First-principles data

Formula	Space group	Case	Theory	Remark	Result	measured
Sc$_{3}$HfTiN$_{5}$	R3m, No. 160	-	DFT (PBEsol)	-	density 6.65 g/cm³; energy above competing phases 27 meV/atom; states at Fermi level 0.24 per eV per atom	-
tantalum oxytribromide	P2$_{1}$/m, No. 11	-	r2SCAN+rVV10	-	density 5.12 g/cm³; energy above competing phases 50 meV/atom; cohesive energy 4.73 eV/atom	-
arsenic pentaselenide	Cc, No. 9	-	r2SCAN+rVV10	-	bulk modulus 15 GPa	-
Pd$_{2}$CuZn$_{2}$Al	P2$_{1}$2$_{1}$2$_{1}$, No. 19	-	r2SCAN meta-GGA	-	magnetic moment 0.0 μB per atom	-
ordered Mg$_{0.75}$Cd$_{0.25}$Se$_{0.125}$S$_{0.875}$	P-4m2, No. 115	-	r2SCAN meta-GGA	-	lattice thermal conductivity along a at 300 K by the Boltzmann equation in r2SCAN 11.03 W/(m K); lattice thermal conductivity along b at 300 K by the Boltzmann equation in r2SCAN 11.03 W/(m K); lattice thermal conductivity along c at 300 K by the Boltzmann equation in r2SCAN 3.55 W/(m K); free path beyond which half of the heat is carried at 300 K by the Boltzmann equation in r2SCAN 29.6 nm; mean lattice thermal conductivity with one isotope of each element at 300 K by the Boltzmann equation in r2SCAN 8.90 W/(m K); share of the heat-carrying phonons' scattering that is by four-phonon collisions at 300 K by the Boltzmann equation in r2SCAN 12.6 %	-
Cs$_{3}$Hf$_{3}$Ge$_{3}$TaO$_{16}$	R3m, No. 160	-	r2SCANh	-	electronic permittivity 2.54; lowest optical vibration at Γ 35 cm⁻¹; highest vibration at Γ, with the longitudinal shift 893 cm⁻¹	-
MgInAlO$_{4}$	P2/m, No. 10	-	r2SCAN meta-GGA	-	formation energy -2.7 eV per atom	-
OsBeGe	Fdd2, No. 43	-	r2SCAN meta-GGA	-	shear modulus 136 GPa; Young's modulus 340 GPa	-
Sn5TeS4	Cmc21	-	r2SCAN meta-GGA	-	bulk modulus 20 GPa	-
CaAl$_{2}$GeO$_{6}$	P2$_{1}$/c, No. 14	-	r2SCAN meta-GGA	-	density-of-states mass of the electrons 0.43 mₑ; density-of-states mass of the holes 6.27 mₑ; electrons' least distance to the next band, among the states near their edge 1.65 eV; electron mass in the lightest direction 0.40 mₑ; electron mass in the heaviest direction 0.48 mₑ; distance from the electrons' edge to the other spin's 0.00 eV	-
TiGe$_{2}$O$_{6}$	P4$_{2}$/mnm, No. 136	temperature: 300	Boltzmann equation in the hybrid HSE06	-	mean lattice thermal conductivity at 300 K by the Boltzmann equation in HSE06 17.98 W/(m K); lattice thermal conductivity in HSE06 at 300 K in the worst direction 16.2 W/(m K); ratio of the best direction's lattice thermal conductivity to the worst's at 300 K by the Boltzmann equation in HSE06 1.33; mean width of the phonons, as a share of their frequency, at 300 K by the Boltzmann equation in HSE06 1.67 %; share of the lattice thermal conductivity that is tunnelling between modes at 300 K by the Boltzmann equation in HSE06 4.20 %	-
Cs$_{3}$MnO$_{4}$	Pnma, No. 62	-	r2SCAN+U	-	volume 23 Å³ per atom	-
ScInO$_{3}$	R3c, No. 161	-	r2SCANh	-	calculated band gap 4.4 eV	-
chalcopyrite zinc germanium arsenide	-	temperature: 300	Boltzmann equation in r2SCAN+rVV10	-	mean lattice thermal conductivity in r2SCAN with dispersion forces at 300 K 20.6 W/(m K); lattice thermal conductivity in its worst direction at 300 K by the Boltzmann equation in r2SCAN 20.27 W/(m K); ratio of the best direction's lattice thermal conductivity to the worst's at 300 K by the Boltzmann equation in r2SCAN 1.05; mean width of the phonons, as a share of their frequency, at 300 K by the Boltzmann equation in r2SCAN 0.74 %; share of the lattice thermal conductivity that is tunnelling between modes at 300 K by the Boltzmann equation in r2SCAN 1.10 %	thermal conductivity 0.11 W/(cm K), or 11 W/(m K) (300 K)
La2MoO6	I41/acd	-	r2SCANh	-	electronic permittivity 4.01; lowest optical vibration at Γ 51 cm⁻¹; highest vibration at Γ, with the longitudinal shift 937 cm⁻¹	-
Cd$_{2}$AuGaTe$_{4}$	I-4, No. 82	temperature: 600, bands: hse06, carriers: holes, doping: 19	strained cells' stresses (r2SCAN+rVV10)	-	longitudinal modulus, as AMSET was given it 70 GPa	-
TlScSe$_{2}$	P6$_{3}$/mmc, No. 194	temperature: 900, bands: hse06, carriers: electrons, doping: 19	strained cells' stresses (r2SCAN)	-	longitudinal modulus, as AMSET was given it 83 GPa	-
Ca3GeSe4	P4/mmm	-	r2SCAN+rVV10	-	volume 25 Å³ per atom	-
Ba$_{2}$PrAsS$_{2}$	I4/mmm, No. 139	-	r2SCAN+rVV10	4f moments left out	magnetic moment 0.0 μB per atom	-
ZrTiO4	I41/amd	-	the RPA on the rivals' mixture (on r2SCAN's orbitals)	-	energy above the rivals' mixture by the RPA 114 meV per atom	-
germania	I4$_{1}$/amd, No. 141	temperature: 300, grain: 20	r2SCAN meta-GGA	-	lattice thermal conductivity along c at 300 K by the Boltzmann equation in r2SCAN 33.14 W/(m K)	GeO2 (P42/mnm): thermal conductivity 52.9 W/(m K) (film, 1100 nm, along c, 300 K, time-domain thermoreflectance)
GaSbTe	Pnma, No. 62	temperature: 600, bands: hse06, carriers: electrons, doping: 19	perturbation theory (r2SCAN)	-	electronic permittivity, as AMSET was given it 12.1	-
barium pernitride	C2/c, No. 15	-	r2SCAN meta-GGA	-	calculated band gap 0.0 eV	-
SrIn$_{2}$P$_{2}$	P6$_{3}$/mmc, No. 194	-	r2SCAN+rVV10	-	shear modulus 38 GPa; Young's modulus 94 GPa	-
Tl2CaTe2	R-3m	-	r2SCAN+rVV10	-	volume 34 Å³ per atom	-
Zn$_{4}$P$_{2}$Te	Fd-3m, No. 227	-	HSE06 hybrid DFT	-	calculated least direct gap 1.22 eV	-
Pb2ZrGeO6	R3m	-	DD-RSH-CAM with spin-orbit coupling	-	calculated band gap 4.0 eV	-
V$_{3}$B$_{7}$	C2/m, No. 12	-	r2SCAN meta-GGA	-	volume 8 Å³ per atom	-
InGaP2	P3m1	-	r2SCAN meta-GGA	-	density 4.45 g/cm³; energy above competing phases 49 meV/atom; cohesive energy 3.40 eV/atom	-
Tl$_{2}$AgGa$_{3}$Al$_{4}$S$_{12}$	P2$_{1}$, No. 4	-	r2SCAN meta-GGA	-	density 3.92 g/cm³	-
wurtzite boron nitride	-	-	HSE06 hybrid DFT	-	formation energy -1.3 eV per atom	formation enthalpy -263.2 kJ/mol (powder, 298.15 K, fluorine bomb calorimetry)
Cu$_{2}$ZnSiTeS$_{3}$	Cm, No. 8	-	r2SCAN meta-GGA	-	bulk modulus 76 GPa	-